Computed values

Formula, Space group, System, Method, Remark, Result, measured
monoclinic YBiO4, "P2/c, #13", -, r²SCAN, -, heat of formation -2.21 eV atom⁻¹, -
monoclinic Hf15VO32 (20-1), "Cm, #8", -, r²SCAN, may be polar, specific surface energy 1.41 J/m^2, -
monoclinic Ni10SnGeO8(BO3)4, "P2_1/m, #11", -, r2SCAN+U, -, heat of formation -1.80 eV atom⁻¹, -
CaBeO2, I-42d, -, HSE06, -, calculated bandgap energy 6.74 eV, -
orthorhombic Ta2NbB4, "Immm, #71", -, r²SCAN, -, ρ_calc 11.41 g/cc; energy above the convex hull of competing phases -3 meV per atom; cohesive energy per atom 7.57 eV atom⁻¹; density of states at the Fermi energy 0.25 per eV per atom, -
trigonal Sc3Bi2Te, "P-3m1, #164", -, r²SCAN, -, K_0 64 GPa, -
orthorhombic Sc3Fe2Si3, "Cmcm, #63", -, r²SCAN, -, atomic volume 16.0 Å³ per atom, -
tetragonal ZnBeSi2N4, "I-4, #82", oxygen interstitial defect, "the study of a defect (r2SCAN, against HSE06's band edges)", -, "defect formation energy E_f (E_F at midgap, most favorable chemical potentials) 6.20 eV; formation energy of the interstitial with the Fermi level at midgap, referenced to the pure element 2.16 eV", -
tetragonal Zr5CrSb2 (100), "I4/mcm, #140", -, r²SCAN, -, r²SCAN adsorption energy of H -1.22 eV, -
cubic ZnSc2Se4, "Fd-3m, #227", -, HSE06, -, calculated bandgap energy 0.99 eV, "band gap 1.35 eV (powder, diffuse reflectance)"
monoclinic Ni3RuGe4 (111), "Pm, #6", treated as non-magnetic, r²SCAN, -, specific surface energy 1.52 J/m^2, -
Mg2SnF6, P-31m, -, HSE06, -, magnetic moment per atom 0.00 μB/atom, -
tetragonal TaNi3Pt4 (116), "I4/mmm, #139", -, r²SCAN, -, E_vac − E_F 4.89 eV, -
Al2SiTe, Pna21, (210) surface, r²SCAN, -, specific surface energy 0.67 J/m^2, -
tetragonal Zr3Si2, "P4/mbm, #127", -, r²SCAN, -, heat of formation -0.93 eV atom⁻¹, formation enthalpy -92 kcal/mol (tetragonal)
monoclinic NiGe3S8F48, "C2/m, #12", -, r2SCAN+rVV10, -, ρ_calc 2.92 g/cc; energy above the convex hull of competing phases 57 meV per atom; cohesive energy per atom 3.42 eV atom⁻¹, -
Sc2InSe, P63/mmc, -, r²SCAN, -, shear elastic modulus 43 GPa; E 107 GPa, -
rhombohedral Ho2AuZn16 (0001), "R3m, #160", -, r²SCAN, -, r2SCAN molecular adsorption energy of CH4 -0.21 eV, -
rhombohedral Ca3GeN3, "R-3, #148", neutral nitrogen vacancy, r²SCAN, -, change in total supercell magnetisation on introducing a vacancy 1 μB, -
tetragonal Ag2MgGeTe4, "I-42m, #121", -, r²SCAN, -, r2SCAN-calculated ε_inf 10.27, -
cubic ordered In0.75Ga0.25P, "P-43m, #215", phosphorus-site tin, "the study of a defect (r2SCAN, against HSE06's band edges)", -, "defect formation energy E_f (E_F at midgap, most favorable chemical potentials) 1.29 eV", -
hexagonal Ti2Cr3Si, "P6_3/mmc, #194", -, r²SCAN, -, shear elastic modulus 75 GPa; E 200 GPa, -
monoclinic ordered In0.25Al0.75N, "Cm, #8", -, DD-RSH-CAM with spin-orbit coupling, -, calculated difference between the lowest direct and fundamental band gaps (E_dir − E_g) in DD-RSH-CAM 0.00 eV, -
β-Si3N4, "P6_3/m, #176", boron interstitial defect, r²SCAN, -, volume occupied by a single inserted B atom 10.8 Å³; B-induced change in net cell magnetic moment (one atom added) 1 μB, -